Pd$_3$MnLa$_2$Sb$_4$ (C222), Pb$_\text{Sb}$ defect (site 2 of 3), 1 of 12 replaced | v2-sregTM (remark: not the ground state) | density of states within about 0.4 eV of the Fermi level: 0.525 states/eV per atom | spin polarisation near the Fermi level: -27.44 % | net spin moment of the cell: 12.04 μB | largest spin moment on one atom: 3.641 μB
CoZr$_2$Ge$_2$ (C2/m) | DFT-LDA | density of states within about 0.4 eV of the Fermi level: 0.699 states/eV per atom
AuCu$_4$Co$_3$Ru (Imm2) | PET-OMat-S (machine-learned potential) | volume: 12.6 Å³/atom
BC8 Si, W$_\text{Si}$ defect, 1 of 64 replaced | r2SCAN meta-GGA | lattice constant a: 6.644 Å | mean distance from the doped site to its 4 nearest neighbours: 2.467 Å | change in volume per atom: -0.139 %
Mg3CdSn2O6 (Pm), neutral Mg interstitial, 24-atom cell, from the pure elements | DFT-LDA (remark: doubtful: it includes the strain energy of another functional's geometry) | defect formation energy: -1.27 eV
PbHf$_2$C (P6$_3$/mmc) | optB86b-vdW | density of states within about 0.4 eV of the Fermi level: 0.384 states/eV per atom
IrRu$_3$ (P6$_3$/mmc), Ni$_\text{Ru}$ defect, 1 of 18 replaced | DFT-LDA (remark: doubtful: it includes the strain energy of another functional's geometry) | substitution energy: 0.45 eV
β-V$_2$O$_5$ (P2$_1$/m), Ir$_\text{V}$ defect (4-fold site), 1 of 8 replaced | r²SCAN+D3(BJ) | calculated widest gap near the Fermi level: 0.447 eV | calculated gap between filled and empty levels: 0.447 eV; vs experiment: undoped V2O5 (orthorhombic, Pmmn): optical gap 2.2 eV (single crystal, optical absorption edge)
In$_2$PdIrMg$_4$ (P$\bar{6}$m2), neutral V$_\text{Mg}$ defect (next to 3 In, 1 Ir, 4 Mg and 3 Pd), 32-atom supercell, referenced to the pure elements | vdW-DF-cx (remark: doubtful: it includes the strain energy of another functional's geometry) | defect formation energy: 0.73 eV
Bi$_4$Mg$_5$Sr (P$\bar{3}$m1) | DFT-LDA | calculated gap between filled and empty levels: 0.068 eV
LaScCu4 (P6/mmm), neutral Sc-on-La antisite, 24-atom cell | DFT (PBEsol) | density of states within about 0.4 eV of the Fermi level: 0.721 states/eV per atom
Ba2Mg2Ga (C2/c), neutral Ga interstitial, 40-atom cell, from the pure elements | SevenNet-l3i5 (machine-learned potential) (remark: doubtful: it relaxed to a cell whose proportions differ from the given one's by over 8%) | defect formation energy: -0.03 eV
chalcopyrite ZnSnP2 (I-42d), Nb substituting for Sn, 1 in 8 | WC | net spin moment of the cell: 0.980 μB | largest spin moment on one atom: 0.666 μB
GaNi$_2$Sc$_4$Ge$_4$ (C2/m) | DFT (PBEsol) | energy of formation: -0.83 eV/atom
VTi$_2$Ge$_2$ (P4/mbm) | HISS | density of states within about 0.2 eV of the Fermi level: 0.352 states/eV per atom
Al$_3$Co$_4$Ge (Pmmm), Mn$_\text{Co}$ defect (next to 8 Al), 1 of 16 replaced | r2SCAN meta-GGA | lattice constant a: 2.872 Å | lattice constant b: 4.024 Å | lattice constant c: 8.039 Å | mean distance from the doped site to its 8 nearest neighbours: 2.535 Å | change in volume per atom: 1.492 %
Ga2AlPAs2 (Imm2), (010) surface, 5.9 Å film | DFT-LDA | ionization energy: 5.62 eV
Al$_2$Ga$_5$N$_5$As$_2$ (Cm) | r2SCAN meta-GGA | volume: 13.8 Å³/atom
Ru$_2$GeSi (Fm$\bar{3}$m) | optB86b-vdW | density of states within about 0.4 eV of the Fermi level: 0.203 states/eV per atom
Zn$_3$Cd$_4$MgS$_8$ (Pm), In$_\text{Cd}$ defect (site 3 of 4), 1 of 8 replaced | HSE06 hybrid DFT (remark: doubtful: it includes the strain energy of another functional's geometry) | substitution energy: 1.27 eV
Y3ScAl4 (P4/mmm), (110) surface, 9.9 Å film | HSEsol | calculated band gap: 0.00 eV
hafnon (HfSiO$_4$), Re$_\text{Si}$ defect, 12.5% Re-doped | DFT (PBEsol) (remark: doubtful: the run may have ended in a false, metastable or unconverged electronic or spin state) | net spin moment of the cell: 1 μB | largest spin moment on one atom: 0.439 μB
WVO$_5$ (C2/c) | PET-OMat-S (machine-learned potential) | elastic Debye temperature: 349.4 K
Fe3Co2Ni2 (R3m), (11-20) surface, 3.7 Å film | DFT (PBEsol) | work function: 4.38 eV
B1 PbS, Sb$_\text{S}$ defect, 12.5% Sb-doped | TM (remark: doubtful) | net spin moment of the cell: 0.172 μB | largest spin moment on one atom: 0.028 μB
Zn$_2$Cd$_3$S$_5$ (Imm2) | Stillinger-Weber (force field) | volume: 22.7 Å³/atom
ThNCl (P4/nmm) | HISS | calculated widest gap near the Fermi level: 4.195 eV | calculated gap between filled and empty levels: 4.195 eV; vs experiment: band gap 3.79 eV (UV-vis diffuse reflectance)
Hg$_2$Cd$_5$MgSe$_8$ (Cm) | PET-OMAD-S (machine-learned potential) | energy of formation: -0.55 eV/atom
Sc7SnO12 (P1), close pair | HSE06 hybrid DFT (remark: doubtful: the reference from which the result counts may be unsound) | interaction energy of the pair (negative for attraction): -1.204 eV
Al$_4$PtRu$_3$ (R$\bar{3}$m), neutral Al$_\text{Ru}$ defect (14-fold site), periodic cell with 32 atoms | DFT (PBEsol) | density of states within about 0.4 eV of the Fermi level: 0.242 states/eV per atom
RhLiRb$_2$Br$_6$(11$\bar{2}$0) surface (P$\bar{3}$m1), 7.3-Å-thick slab | HSE06 hybrid DFT | calculated band gap: 3.18 eV
InGa5Al2N8 (C222), P substituting for N (next to 1 Al, 2 Ga and 1 In), 1 in 16 | OFR2 (remark: doubtful: it includes the strain energy of another functional's geometry) | substitution energy: 2.43 eV